DFT results

crystal & space group & system & method & remark & result & expt. \\
\hline
Hf$_3$AlN & Cmcm & +2.25% biaxial strain in the (001) plane & GGA-PBE & - & average volume per atom 17.3 Å³/atom & - \\
LiScCo$_4$Se$_8$ & F$\bar{4}$3m & - & LDA & doubtful & direction-averaged hole mass m$_h$ (harmonic mean) 1.549 m_e & - \\
HgBe$_3$S$_2$Se$_2$ & P3m1 & - & SevenNet-0 (machine-learned potential) & - & average volume per atom 18.8 Å³/atom & - \\
molybdic anhydride & Cmcm & -1.6% biaxial strain in the (010) plane & rev-vdW-DF2 & - & d$_{max}$ from Mo to its first coordination shell 1.679 Å; strain component in the direction normal to (010) 2.646 % & - \\
Sr$_3$TiO$_5$ & I4/mcm & - & MACE-MPA-0 (machine-learned potential) & - & lowest ω$_{opt}$(Γ) (< 0 if imaginary) -87.29 1/cm & - \\
Ca$_3$Hf$_3$Cd$_2$C$_2$ & P$\bar{4}$m2 & +1.5% biaxial strain in the (001) plane & r²SCAN & doubtful: the average over energy may be far from the value at the Fermi level itself, and can even change the other way & DOS within ~0.2 eV of E$_F$ 0.747 states/eV per atom & - \\
InGaO$_3$ & R32 & - & CHGNet 0.3.0 (machine-learned potential) & - & average volume per atom 11.6 Å³/atom & InGaO3 (P63/mmc): volume = 11.42 Å³/atom (diffraction) \\
LaGe$_3$ & Pm$\bar{3}$m & - & r²SCAN & without LO-TO splitting & highest-frequency Γ mode without LO–TO splitting 178 1/cm & - \\